DFT results

crystal	space group	system	functional	remark	result	expt.
ordered SrHf0.5Ti0.5O3	I4/m	+3% biaxial strain in the (001) plane, other dimensions held	MACE-MPA-0 (machine-learned potential)	-	elastic strain energy 24.82 meV per atom; direction-averaged in-plane stress σ_ip (positive for tension) 9.472 GPa	-
B2 AuMg	Pm-3m	-	PW91	-	calculated E_g 0.0 eV	-
ordered Si0.25Ge0.75O2	Immm	-2% biaxial strain in the (001) plane	PBE	-	mean atomic volume 9 Å3/atom	-
WMoSe4	P-3m1	at 1.5 GPa	HSE06@PBE	-	calculated E_g 1.2 eV	Mo0.5W0.5Se2 (monolayer, P63/mmc): optical gap 1.57 eV (monolayer, 300 K, photoluminescence)
AgAuS	Cmcm	-	PBEsol	doubtful	mean nearest-neighbor separation 2.405 Å	-
BiIn3O6	R3	-	PET-OMAD-S (machine-learned potential)	-	mean atomic volume 14 Å3/atom	-
GePd6Si2	P-6	+2% uniaxial strain along [0001]	SCAN	-	mean atomic volume 14 Å3/atom	-
ordered Mg0.75Zn0.25S	P-6m2	-	PBEsol	-	lowest zone-center optical phonon frequency (negative if imaginary) 39.58 cm-1; average electronic part of the relative permittivity 5.095	-
Hg2SSe	P63mc	-	Stillinger-Weber (force field)	without LO-TO splitting	ω_max(Γ) 338 cm-1	-
AlN3ScY	Imm2	at 8 GPa	PBE	-	orientationally averaged effective hole mass (harmonic average) 0.387 m₀	-
OPb	-	nanosheet, +1.2% uniaxial strain in its plane, at right angles to a shortest lattice vector	PBE	-	VBM depth below vacuum 4.7 eV	-
Li2MoO6Zr	R3	-	MACE-MPA-0 (machine-learned potential)	without LO-TO splitting	ω_max(Γ) 855 cm-1	-
BF4ISr	F-43m	-	PET-MAD-S 1.6 (machine-learned potential)	-	mean atomic volume 18 Å3/atom	-
TmFeB4	Pbam	-	PBE	-	a-axis length 5.851 Å; b 11.32 Å; c-axis length 3.340 Å	-
alpha-AlLiO2	R-3m	-	PBE	-	G_Hill 100.6 GPa; VRH Young's modulus 244.3 GPa; elastic stiffness constant C11 395.9 GPa; elastic stiffness constant C12 86.38 GPa; elastic stiffness constant C13 27.50 GPa	-
CSi5	P3m1	-	PBE	-	density of electronic states g(E) within roughly 0.2 eV on either side of the Fermi level 0.079 states/eV per atom	-
LaLuO6Y2	P3m1	+3% uniaxial strain along [0001]	HSE06@PBE	-	calculated minimum direct energy gap 5.986 eV	-
Al6CoCu	P-6m2	-	PET-OMat-S (machine-learned potential)	-	lowest zone-center optical phonon frequency (negative if imaginary) -92.24 cm-1	-
FeW	Cmmm	-	LDA	-	density of electronic states g(E) within roughly 0.4 eV on either side of the Fermi level 0.898 states/eV per atom; maximum atom-resolved spin moment 1.831 Bohr magnetons	-
Al2Co6Fe3In	Immm	-3.6% biaxial strain in the (001) plane, other dimensions held	PBEsol	-	density of electronic states g(E) within roughly 0.4 eV on either side of the Fermi level 0.510 states/eV per atom; near-E_F spin polarization -15.42 %; maximum atom-resolved spin moment 2.669 Bohr magnetons; direction-averaged in-plane stress σ_ip (positive for tension) -21.41 GPa	-
ordered Mg0.75Zn0.25O	Pm-3m	-	PBE	-	calculated minimum direct energy gap 3.469 eV	-
ordered PbHf0.5Ti0.5O3	Imm2	-	PBEsol	-	mean atomic volume 13 Å3/atom	-
ordered Sn0.1Si0.4Ge0.5	I-4m2	-1.2% biaxial strain in the (001) plane	PBE	-	lowest zone-center optical phonon frequency (negative if imaginary) 50.85 cm-1	-
Sb2Te3	-	sheet, +3% biaxial strain in its plane	PBE	-	electron affinity χ 4.9 eV	-